Computed values

Task: estimate the r2SCAN+D3(BJ) result for W2Ti2S7Se (space group P3m1, no. 156) (ε_biax = +3% in the (0001) plane, all other strains zero).
Answer: average distance from each atom to its closest neighbor 2.450 angstrom, shortest W nearest-neighbour distance 2.450 angstrom and longest W bond length in the first coordination shell 2.450 angstrom

Task: estimate the DFT (r2SCAN) result for Gd3AlO (space group P-4m2, no. 115).
Answer: E_form -1.42 eV/atom

Task: estimate the DFT (r2SCAN) result for Ca2NiPdIn4 (space group Amm2, no. 38) (remark: without LO-TO splitting).
Answer: highest phonon wavenumber at q = 0 (without LO–TO splitting) 192 cm⁻¹

Q: What does DFT (LDA) give for Sr2MgCu (space group Cmmm, no. 65)?
A: The density of electronic states g(E) within roughly 0.4 eV on either side of the Fermi level is 0.829 states/eV per atom.

Task: estimate the DFT (PBEsol) result for Zn3In2O6 (space group R3m, no. 160).
Answer: E_form -1.47 eV/atom

Task: estimate the HISS result for Ag2CdSnSeS3 (space group Pm, no. 6) (remark: doubtful: this method may have relaxed the cell to another structure than the given one).
Answer: calculated band gap Eg 0.72 eV

In the lab, CoB (Pnma) shows a volume of 7.86 Å³/atom (diffraction).
Task: estimate the DFT (PBEsol) result for cobalt monoboride (CoB) (space group Cmcm, no. 63).
Answer: average volume per atom 7.6 Å³ per atom

Q: What does SevenNet-l3i5 (machine-learned potential) give for Bi2Sn3Sb6 (space group R3m, no. 160) (remark: without LO-TO splitting)?
A: The highest phonon wavenumber at q = 0 (without LO–TO splitting) is 132 cm⁻¹.

Q: What does DFT (r2SCAN) give for CsGdO2 (space group P63/mmc) (remark: without LO-TO splitting)?
A: The highest phonon wavenumber at q = 0 (without LO–TO splitting) is 460 cm⁻¹.

Task: estimate the DFT (PBEsol) result for Hf2CrMn2Fe (space group C2/m).
Answer: lowest ω_opt(Γ) (< 0 if imaginary) 142.7 cm⁻¹

Task: estimate the DFT (r2SCAN) result for CsKPdGe2 (space group P-6m2, no. 187) (-1% biaxial strain parallel to (10-10)).
Answer: calculated minimum vertical band gap 0.515 eV

Task: estimate the DFT (PBEsol) result for molybdenum mononitride (MoN) (space group P63/mmc, no. 194).
Answer: phonon contribution to the basal-plane electrical resistivity at 300 K 11.26 uOhm cm, phonon contribution to the c-axis resistivity at 300 K 43.72 uOhm cm, electron-phonon coupling constant λ 0.638 and mean free path of electrons at 300 K 5.380 nm

Q: What does DFT (LDA) give for TiNi2Si2 (space group P4/mbm) (on the lattice of MoNi2Si2) (remark: doubtful)?
A: The highest spin moment of any atom is 0.033 Bohr magnetons.

Task: estimate the DFT (r2SCAN) result for NaAgC2 (space group P4/mmm).
Answer: average volume per atom 18.3 Å³ per atom

Q: What does PET-OMat-S+D3(BJ) (machine-learned potential) give for hexagonal close-packed argon (at a pressure of 2 GPa)?
A: The lowest ω_opt(Γ) (< 0 if imaginary) is 49.23 cm⁻¹.

Task: estimate the DFT (PBEsol) result for BiSF (space group P63mc).
Answer: ε(0) 28.5

Task: estimate the TPSS result for RbH2PO3S (space group Cm, no. 8).
Answer: electron effective mass m* 0.45 m_0

Task: estimate the DFT (r2SCAN) result for AlBNP (space group P3m1, no. 156) (-1.5% biaxial strain parallel to (0001)).
Answer: calculated band gap Eg 1.36 eV

Q: What does DFT (r2SCAN) give for Cu2SnSiP4 (space group I-4, no. 82)?
A: The average volume per atom is 19.3 Å³ per atom.

Task: estimate the GAM result for Ba2Zn2AsSbF2 (space group P4mm) (remark: without LO-TO splitting).
Answer: highest phonon wavenumber at q = 0 (without LO–TO splitting) 239 cm⁻¹

Q: What does DFT (PBEsol) give for RbCuS (space group Cmcm, no. 63) (remark: without LO-TO splitting)?
A: The highest phonon wavenumber at q = 0 (without LO–TO splitting) is 426 cm⁻¹.

Task: estimate the OFR2 result for Cu3AgCl4 (space group I-42m).
Answer: electron effective mass m* 0.21 m_0

Task: estimate the HLE17 result for SbGa4PAs4 (space group R3m, no. 160) (at a pressure of 2 GPa).
Answer: density of electronic states g(E) within roughly 0.2 eV on either side of the Fermi level 0.335 states/eV per atom

Q: What does PET-OMat-S (machine-learned potential) give for BaRhAl2 (space group R-3m)?
A: The lowest ω_opt(Γ) (< 0 if imaginary) is 64.38 cm⁻¹.

Q: What does TM give for Zn2GeSiP4 (space group I-42m, no. 121)?
A: The electron effective mass m* is 0.20 m_0.

Q: What does DFT (r2SCAN) give for HgPbSn2Te4 (space group P2/m, no. 10)?
A: The average Hg-site bond length (6 nearest neighbors) is 3.170 angstrom.

Task: estimate the rev-vdW-DF2 result for AsTeBr (space group P63mc, no. 186) (at the lattice parameters of AsSeBr).
Answer: average distance from each atom to its closest neighbor 2.789 angstrom and average Te-site bond length (3 nearest neighbors) 2.743 angstrom

Task: estimate the MACE-MPA-0 (machine-learned potential) result for Ni2In2Sb (space group P-3m1, no. 164).
Answer: B0 85 GPa

Task: estimate the DFT (PBEsol) result for Pb6CdSe7 (space group I4/mmm, no. 139) (-0.5% biaxial strain parallel to (110)).
Answer: average volume per atom 27.4 Å³ per atom

Task: estimate the DFT (PBEsol) result for NaCaYF6 (space group P3).
Answer: B0 85 GPa

Task: estimate the DFT (PBEsol) result for Ti3NbV2Bi2 (space group I4mm).
Answer: polycrystalline longitudinal sound velocity 4.670 km/s, transverse elastic wave velocity in the polycrystal 2.293 km/s and Debye characteristic temperature from elastic data 295.4 K

Q: What does DFT (LDA) give for HfCo2Ag (space group P4/mmm, no. 123)?
A: The net magnetic moment μ is 0.19 Bohr magnetons per atom.